## Sc$_2$O$_2$Te (space group I4/mmm)
PBE results
volume: 16.5 Å³ per atom

## CuBe$_4$As$_3$ (space group P$\bar{6}$m2)
PBE+D3(BJ) results
density of states within about 0.2 eV of the Fermi level: 0.330 states/eV per atom

## trigonal tellurium (space group P3$_2$21), uniaxial [0001] strain of +3.6%
r²SCAN+rVV10 results
lowest optical phonon at the zone centre (negative if imaginary): 83.69 cm⁻¹

## Mg$_2$SiGeO$_6$ (space group R3), biaxially strained by +0.5% in the (0001) plane
LDA results
strain normal to the (0001) plane: -0.275 %

## Ge$_3$C (space group R3m), at a pressure of 12 GPa
LDA results
density of states at the Fermi level: 0.181 states/eV per atom
mean Fermi velocity: 6.374 10⁵ m/s

## Cs$_2$CdSe$_2$O$_6$ (space group R$\bar{3}$m)
LDA results
remark: without LO-TO splitting
top optical phonon: 794 cm⁻¹

## Ge$_2$SSe (space group Pmmn)
MACE-MPA-0 (machine-learned potential) results
energy of formation: -0.21 eV per atom

## cubic cobaltosic oxide, at a pressure of 4.5 GPa
optB88-vdW results
largest spin moment on one atom: 2.211 μB
experiment: Co3O4 (spinel, Fd-3m) at ambient pressure: ordered moment = 3.4 μB (for Co, neutron diffraction)

## AuCu$_3$InBi (space group P$\bar{6}$m2)
PBE results
volume: 18.8 Å³ per atom

## LaPt$_2$Si$_2$ (space group P4/nmm)
PBE results
density of states within about 0.2 eV of the Fermi level: 0.524 states/eV per atom

## CdSn$_5$O$_6$ (space group Cm)
PBE+D3(BJ) results
lattice constant a: 10.31 Å
lattice constant b: 5.457 Å
lattice constant c: 7.667 Å
density: 6.394 g/cm³
mean distance to the nearest neighbour: 2.202 Å
β of the conventional cell: 105.1 °

## BaMo$_6$S$_8$ Chevrel phase, biaxially strained by -0.8% in the (0001) plane
PBEsol results
volume: 18.7 Å³ per atom
experiment: unstrained BaMo6S8 (R-3): volume = 19.54 Å³/atom (177 K, diffraction)

## stishovite (silicon(IV) oxide) (space group P4$_2$/mnm), [001]–[100] shear strain: +3.6%
PBE results
lowest optical phonon at the zone centre (negative if imaginary): 222.0 cm⁻¹
mean electronic relative permittivity: 3.472
experiment: unstrained SiO2 (amorphous): electronic permittivity = 2.15 (high-frequency dielectric constant)

## LaInSb (space group I41md)
r²SCAN+rVV10 results
energy of formation: -0.74 eV per atom

## Li$_7$TaAs$_4$ (space group C2/c)
PBEsol results
energy of formation: -0.66 eV per atom

## GeZrO4 (space group P-4m2), on the lattice of NbZrO4
PBE results
calculated band gap: 0.21 eV